Computed values

crystal & symmetry & theory & result & observed \\
\hline
carbon dioxide & P4$_{2}$/mnm & vdW-DF2 & elastic stiffness constant C$_{33}$ 20.32 GPa; elastic stiffness constant C$_{44}$ 9.39 GPa; ν$_{H}$ 0.327 & CO2 (Pa-3): Poisson's ratio 0.26 (80 K) \\
Mg$_{2}$ZrTiIr$_{2}$Zn$_{2}$ & P$\bar{4}$m2 & DFT-PBEsol & elastic stiffness constant C$_{33}$ 180.7 GPa; elastic stiffness constant C$_{44}$ 77.34 GPa; ν$_{H}$ 0.342; longitudinal wave speed c$_{L}$ in a polycrystal 4.755 km s⁻¹; S-wave velocity of the polycrystalline material 2.331 km s⁻¹; Debye temperature from elastic constants 311.1 K & - \\